Simulation summary

formula & space group & system & method & remark & result & measured \\
\hline
Ba3Ta2Se9 & P21/c & - & revTPSS & - & volume 28.5 Å³ per atom & volume 28.37 Å³/atom (273 K, diffraction) \\
rock-salt KBr & Fm-3m & - & rev-vdW-DF2 & - & longitudinal velocity of sound 3.15 km/s; speed of sound (shear) 1.77 km/s; Debye temperature θ$_D$ 170 K & longitudinal speed of sound 3.051 km/s (rock salt, single crystal, 300 K, Hill average of single-crystal constants, ultrasonic pulse), transverse speed of sound 1.695 km/s (isotropic speed), Debye temperature 177 K (calorimetric, low-temperature limit) \\
Fe2SiO4 & Pnma & - & PBE0 & - & volume 11.0 Å³ per atom & volume 10.78 Å³/atom (296 K, diffraction) \\
parascandolaite (KMgF$_3$) & - & - & B3LYP & - & volume 13.0 Å³ per atom & volume 12.67 Å³/atom (diffraction) \\
fangite (Tl$_3$AsS$_4$) & - & - & r2SCANh & - & volume 28.6 Å³ per atom & volume 27.39 Å³/atom (diffraction) \\
CoGa$_2$O$_4$ & Imma & - & r2SCAN+D4 & - & volume 10.2 Å³ per atom & - \\
α-BiB$_3$O$_6$ & - & - & revPBE+D3 & - & B$_0$ 48 GPa & bulk modulus 38 GPa (high-pressure powder XRD) \\
α-LiAlSi$_2$O$_6$ & - & - & DFT (r2SCAN) & - & computed bandgap energy 6.46 eV & - \\
hcp Tb & - & - & B3LYP & 4f moments left out & Tb spin moment 0.34 μB & ordered moment 9.5 μB (hcp, for Tb, neutron diffraction) \\
CsCl-type CsI & Pm$\bar{3}$m & structure relaxed with r2SCAN+rVV10 & diffusion Monte Carlo & - & crystal cohesive energy 2.88 eV/atom & cohesive energy 126.5 kcal/mol \\
PbB$_4$O$_7$ & Pmn2$_1$ & - & DFT-PBEsol & - & lattice parameter along the a axis 10.851 Å; unit-cell edge length b 4.455 Å; lattice parameter c 4.245 Å & a = 10.86, b = 4.463, c = 4.251 Å (293 K, diffraction, on the paper's own axes) \\
rhombohedral B$_4$C & R$\bar{3}$m & - & PBE+D3 & - & heat of formation -0.03 eV/atom & formation enthalpy -71 kJ/mol (298 K) \\